Calculated properties

Ba4MnRuO8 (Cmmm) was studied in HSE06 hybrid DFT, where its calculated electronic band gap equals 1.88 eV.

Within HSE06 hybrid DFT, rhombohedral Na3VO4·3H2O (R3, #146) is found to have a calculated electronic band gap of 5.71 eV.

Within HSE06 hybrid DFT, rhombohedral SrMgPH (R-3m, #166) is found to have a calculated electronic band gap of 2.30 eV.

tetragonal LiAg2VSe4 (I-42m, #121) was studied in HSE06 hybrid DFT, where its calculated electronic band gap equals 0.86 eV.

Sc2CoNi (Amm2) was studied in r2SCAN meta-GGA, where its calculated electronic band gap equals 0.00 eV.

Within HSE06 hybrid DFT, orthorhombic ordered Rb0.5Li0.5Br0.5Cl0.5 (Cmcm, #63) is found to have a calculated electronic band gap of 5.98 eV.

rhombohedral Cs2Ti2S9 (R3, #146) was studied in HSE06 hybrid DFT, where its calculated electronic band gap equals 2.02 eV.

Within HSE06 hybrid DFT, tetragonal Sr2IrO4 (I4/mmm, #139) is found to have a calculated electronic band gap of 0.00 eV. In the lab, Sr2IrO4 (K2NiF4-type layered perovskite, I41/acd) shows a band gap of 0.41 eV (single crystal, 10 K, reflectance spectroscopy with Kramers-Kronig analysis).

Within HSE06 hybrid DFT, orthorhombic Ag2MgGeS4 (Pmn21, #31) is found to have a calculated electronic band gap of 2.21 eV.

Within r2SCAN meta-GGA, tetragonal Ag5ZnSn (P4/mmm, #123) is found to have a calculated electronic band gap of 0.00 eV.

trigonal Hg3NbF6 (P-31m, #162) was studied in r2SCAN+rVV10, where its calculated electronic band gap equals 0.00 eV. When Hg3NbF6 (phase not stated) is measured, the band gap is 0 eV (a metal, no gap).

Within HSE06 hybrid DFT, orthorhombic K2AgMnBr5 (Cmc21, #36) is found to have a calculated electronic band gap of 3.98 eV.

trigonal TlPbNdBr6 (P-31c, #163) was studied in HSE06 hybrid DFT (remark: 4f levels left out), where its calculated electronic band gap equals 4.25 eV.

Within HSE06 hybrid DFT, tetragonal Cs2NiBr5 (I4mm, #107) is found to have a calculated electronic band gap of 0.85 eV.

orthorhombic Tl2CaInBr5 (Cmc21, #36) was studied in r2SCAN+rVV10, where its calculated electronic band gap equals 2.35 eV.

Within HSE06 hybrid DFT, monoclinic LaAm4O(BO3)3 (Cm, #8) is found to have a calculated electronic band gap of 0.72 eV.

Pb4Zn2Si3O11(SO4) (P21) was studied in HSE06 hybrid DFT, where its calculated electronic band gap equals 4.78 eV.

rhombohedral ordered Sn0.75Ge0.25Te (R3m, #160) was studied in HSE06 hybrid DFT, where its calculated electronic band gap equals 0.33 eV.

Within HSE06 hybrid DFT, monoclinic C12H8FeMoN2O4 (P21/m, #11) is found to have a calculated electronic band gap of 1.60 eV.

Within HSE06 hybrid DFT, tetragonal Cd2OS (I-42d, #122) is found to have a calculated electronic band gap of 1.32 eV.

PaNp2S3 (C2/m) was studied in r2SCAN meta-GGA, where its calculated electronic band gap equals 0.00 eV.

Within r2SCAN meta-GGA, Na3NpHf2N6 (C2/m) is found to have a calculated electronic band gap of 0.71 eV.

orthorhombic Y3PdSn2 (Pnma, #62) was studied in r2SCAN meta-GGA, where its calculated electronic band gap equals 0.00 eV.

tetragonal AgGe2Te4 (P-42m, #111) was studied in r2SCAN+rVV10, where its calculated electronic band gap equals 0.00 eV.